DFT results

At the r²SCAN+rVV10 level, monoclinic Bi$_{8}$Ge$_{7}$MoTe$_{20}$ (Cm) shows a modulus of elasticity in shear of 16 GPa and an E-modulus of 41 GPa.

As measured, TiNiSn (F-43m) has a volume of 17.47 Å³/atom (diffraction). At the r²SCAN+rVV10 level, half-Heusler TiNiSn (F-43m) shows an atomic volume of 17.0 Å³ per atom.

According to r²SCANh, monoclinic Rb$_{4}$YBiI$_{10}$O$_{30}$ (C2) has a calculated E$_{g}$ (direct) of 4.38 eV, a calculated energy gap including spin-orbit interaction of 4.03 eV, a density of 5.03 g cm⁻³ and an E$_{hull}$ (compound itself excluded from the hull) of 2 meV atom⁻¹.

According to r²SCAN+rVV10, the (001) facet of tetragonal TbFeSi (terbium iron silicide) (P4/nmm) has a vacuum work function of 2.65 eV.